DFT results

Crystal, Space group, System, Theory, Remark, Electron affinity [eV], experiment
Mg2Zn3S2Te3(11-20) slab, "R3m, rhombohedral", 6.3 Å film, DFT (r2SCAN), -, 3.29, -
MgTi3O6(11-20) slab, "R-3, rhombohedral", 10.3 Å film, DFT (LDA), -, 4.15, -
RuAsSe, P21/c, "(010) surface, 9.1 Å film", MVS, -, 4.73, -
trihafnium tetranitride(001) slab, "C2/m, monoclinic", 10.8 Å film, HSEsol, -, 3.30, -
In2GaAlTe4(100) slab, "I-42m, tetragonal", 4.1 Å film, DFT-PBEsol, -, 4.37, -
AgHS, Ama2, "(110) surface, 10.8 Å film", TPSS, -, 3.65, -
HPbOI, "C2/m, monoclinic", "sheet, 2 layers", r2SCAN+rVV10, -, 3.43, -
Cd4HgSeTe4(010) slab, "Cm, monoclinic", 9.1 Å film, DFT (r2SCAN), -, 3.97, -
HfSn2S2Se4, -, sheet, DFT (r2SCAN), -, 5.55, -
Cd2STe(010) slab, "Pmc2_1, orthorhombic", 22.5 Å film, DFT (LDA), -, 4.88, -
GeS, P63mc, "sheet, 1 layer", DFT (LDA), doubtful, 4.13, GeS (Pnma): electron affinity = 4.11 eV (photoemission ionisation energy minus band gap)
calcium fluorotitanate(010) slab, "C2/m, monoclinic", 11.6 Å film, HISS, -, 4.15, -